Simulation summary

- TiV2B6 [P6/mmm]: r²SCAN bulk modulus B 283 GPa
- FeAsSe [#4]: r²SCAN bulk modulus B 134 GPa
- BaZr4Te8 [#166]: r²SCAN+rVV10 bulk modulus B 28 GPa
- CeNiAl [#189]: r²SCAN bulk modulus B 97 GPa
- Ca6ZnIn [#139]: r²SCAN bulk modulus B 24 GPa
- CsCN5 [#14]: r²SCAN bulk modulus B 20 GPa
- Fe3Al (triiron aluminide) [#71]: r²SCAN bulk modulus B 158 GPa [measured: Fe3Al (Fm-3m): bulk modulus 144 GPa (single crystal, single-crystal elastic constants)]
- Ca4AuSnN2 [#38]: r²SCAN bulk modulus B 56 GPa
- TiTa3B4 [#25]: r²SCAN bulk modulus B 280 GPa
- Ca2La2Ru [#123]: r²SCAN bulk modulus B 36 GPa
- NaScB2O5 [#14]: r²SCAN bulk modulus B 71 GPa
- Cu2TiTe3 [#12]: r²SCAN bulk modulus B 46 GPa
- Ba2SrV2O8 [#160]: r²SCAN bulk modulus B 82 GPa
- BaPtSnGe2 [#107]: r²SCAN bulk modulus B 79 GPa
- YScZr2 [Amm2]: r²SCAN bulk modulus B 64 GPa
- CsCuS6 [#2]: r²SCAN+rVV10 bulk modulus B 19 GPa